compound; symmetry; case; measured; method; remark; result
AlSc₂InN₄; P2/m, no. 10; -; -; GW (G₀W₀@PBE); -; calculated Eg (direct) 2.719 eV
Zn₄TeSSe₂; Cm, no. 8; under uniaxial strain of +2.4% in the [010] direction; -; r2SCAN meta-GGA; -; calculated Eg (direct) 1.501 eV
Ag6AsPO8; R3; -1.5% biaxial strain in the (10-10) plane; -; LC-ωPBE; -; calculated Eg (direct) 7.262 eV
NaNCO; R3m, no. 160; under biaxial strain of +2.4% in the (0001) plane, other dimensions fixed; -; HSE06 hybrid DFT; -; calculated Eg (direct) 5.985 eV
ZrSeTe; C2/m, no. 12; under uniaxial strain of +0.8% in the [010] direction; -; HSE06+D3(BJ); doubtful; calculated Eg (direct) 0.611 eV
BeZnHg3Te5; Pm; -3% biaxial strain in the (001) plane, other dimensions held; -; GW (G₀W₀@r2SCAN); -; calculated Eg (direct) 0.842 eV
HfSiO₄; Cmmm, no. 65; -1.2% biaxial strain parallel to (010); -; HSE06 hybrid DFT; -; "calculated Eg (direct) 3.625 eV; reciprocal of the direction-averaged inverse hole effective mass 1.623 m₀; strain energy Es 8.197 meV atom⁻¹; half-trace of the in-plane stress tensor (compression negative) -10.65 GPa"
ZrSnS₂Se₂; P3m1, no. 156; +2.4% biaxial strain parallel to (0001); -; GW (G₀W₀@PBE); -; calculated Eg (direct) 1.922 eV
C₅H₁₃O₃P; P2₁/c, no. 14; at 1 gigapascals; -; rVV10; doubtful: the cell isn't fully relaxed; calculated Eg (direct) 4.909 eV
Mg₂CdI₆; C2/m, no. 12; -; -; HSE06+D3; -; "calculated Eg (direct) 3.672 eV; reciprocal of the direction-averaged inverse hole effective mass 0.740 m₀"
cubic antiperovskite Ca₃GeO; -; +3% biaxial strain parallel to (001); Ca3GeO (Imma): optical gap = 0.8 eV (from a Tauc plot for a direct gap, at room temperature, by diffuse reflectance, on a pressed powder); HSE06 hybrid DFT; -; calculated Eg (direct) 0.295 eV
KBiHf₂O₆; R3, no. 146; -; -; HSE06 hybrid DFT; -; "calculated Eg (direct) 5.064 eV; median of the optical transition energies 8.988 eV"
NaGaCr₂O₈; C2/m, no. 12; +3.6% biaxial strain parallel to (100); -; r2SCAN0; -; calculated Eg (direct) 4.564 eV
zinc-blende CdSe; F-43m; +2.4% biaxial strain in the (110) plane; "unstrained CdSe (P63mc): hole mass = 0.6 m_e (density-of-states); unstrained CdSe (zincblende, F-43m): band gap = 1.67 eV"; HSE12s; -; "calculated Eg (direct) 1.398 eV; reciprocal of the direction-averaged inverse hole effective mass 0.293 m₀"
Ga6AsP5; R3; -; -; optB88-vdW; -; calculated Eg (direct) 1.247 eV
Ga₅P₂As₂Sb; C2, no. 5; -; -; r2SCAN+D3(BJ); -; calculated Eg (direct) 1.329 eV